According to LDA, InBP2 (R3, #146) has a volume per atom of 19.4 Å^3/atom.

According to LDA, W3MoO12 (P4mm) (at 4 GPa) has a volume per atom of 13.4 Å^3/atom.

At the PBE level, Ge2OF5 (C2/m, #12) shows a G_Hill of 29.71 GPa, an isotropic Young's modulus in the Voigt–Reuss–Hill (VRH) scheme of 77.31 GPa, a Poisson's ratio (Voigt–Reuss–Hill average) of 0.301, a longitudinal sound velocity vl (polycrystalline) of 4.890 km s⁻¹ and an aggregate shear-wave velocity VS of 2.608 km s⁻¹.

At the PET-OMat-S (machine-learned potential) level, theta-Al2Cu (I4/mcm) shows a volume per atom of 14.9 Å^3/atom. When it is measured, the volume is 14.96 Å³/atom (diffraction).

At the PBE0@PBE level, SnCd2SiO6 (R3, #146) shows a calculated energy band gap of 3.96 eV.

According to PBE, ZrSi (Fm-3m, #225) has a DOS near EF (about ±0.2 eV) of 0.251 states/eV per atom, an average Fermi velocity of 4.396 10⁵ m/s, a G_Hill of 46.29 GPa, an isotropic Young's modulus in the Voigt–Reuss–Hill (VRH) scheme of 122.3 GPa, an elastic stiffness c11 of 269.6 GPa and an elastic stiffness c12 of 36.55 GPa.

According to rev-vdW-DF2, SnGe4S3Te2 (R3m) (-4.5% uniaxial strain along [1-100]) has a mean strain normal to the load axis of 1.809 %.

According to r2SCAN, NbFeBa2O6 (P4/mmm, #123) (under uniaxial strain of +2.4% in the [001] direction) (remark: not the ground state) has a volume per atom of 13.6 Å^3/atom.

According to HSE06, Sb2Se2Te (R3m, #160) (remark: doubtful: the step to a band edge, which was taken from another method's bands, may not hold here) has a calculated smallest valence-to-conduction band gap at the same k-point of 0.270 eV.

According to PBE, Sr2In2GaPb (P3m1) has a DOS near EF (about ±0.2 eV) of 0.532 states/eV per atom.

At the MACE-MPA-0+D3(BJ) (machine-learned potential) level, GeSiO4 (Cmmm) (+1.12% shear strain between [001] and [100]) shows a lowest Γ-point phonon frequency excluding acoustic modes (imaginary reported as negative) of 187.2 cm^-1.

According to LDA, OsFeSr2O6 (I4/mmm, #139) (remark: doubtful) has a total magnetic moment per atom of 0.39 μ_B/atom.